Simulation summary

B-Nb2O5, Nb-site Zr (Zr_{Nb}), substituted fraction x = 1/8 / GW (G0W0@r²SCAN) / calculated widest gap near the Fermi level: 2.595 eV / calculated gap between filled and empty levels: 1.689 eV [lab value: undoped Nb2O5 (amorphous): band gap 3.4 eV]
BSeS (P-1) / r²SCAN+D3(BJ) / volume: 22.8 Å³/atom
TaMn2Si (Fm-3m) / OFR2 / magnetic moment: 0.25 μB/atom
Ga5AlAs3Sb3 (P3m1), neutral As antisite on the Ga site (As_{Ga}) (site 3 of 5), 48-atom simulation cell, with respect to the elemental phases / PBEsol (remark: doubtful) / formation energy: 1.43 eV
Ag2S3 (Fdd2), (100) slab, film thickness 9.0 Å / r²SCAN+D4 / surface energy: 0.50 J/m2
SrCaAuSi3 (Fmmm), neutral Ca vacancy (V_{Ca}), 24-atom simulation cell, with respect to the elemental phases / r²SCAN+SOC / formation energy: 3.46 eV
LiCoPO4 (C2/c) / r²SCAN+rVV10 / largest spin moment on one atom: 2.650 μB [lab value: LiCoPO4 (Pnma): ordered moment 3.54 μB (for Co, at a low temperature, by neutron diffraction, on a single crystal)]
1T-HfS2, Hf-site Cu (Cu_{Hf}), substituted fraction x = 1/9 / optB86b-vdW+U (remark: doubtful: the moment doesn't fit the electron count, so bands are partly filled on this k-mesh) / calculated widest gap near the Fermi level: 0.837 eV / calculated gap between filled and empty levels: 0.000 eV [lab value: undoped HfS2 (1T, CdI2-type, P-3m1): band gap 1.99 eV (300 K, optical absorption)]
Fe5O8 (C2/m), (110) surface, 4.8 Å film / r²SCAN+rVV10 / magnetic moment: 1.69 μB/atom
KMg2Cd2As3 (R-3m), (11-20) slab, film thickness 8.8 Å / HSE06 / ionization potential: 4.80 eV
Ti3S (Cmcm), (010) surface, 9.2 Å film / PET-MAD-S 1.6 (machine-learned potential) / surface energy: 2.09 J/m2
Rb3AlF6 (I4/m), neutral Cu in an interstitial position (Cu_{i}), 30-atom simulation cell, with respect to the elemental phases / LDA (remark: doubtful: it includes the strain energy of another functional's geometry) / formation energy: 4.27 eV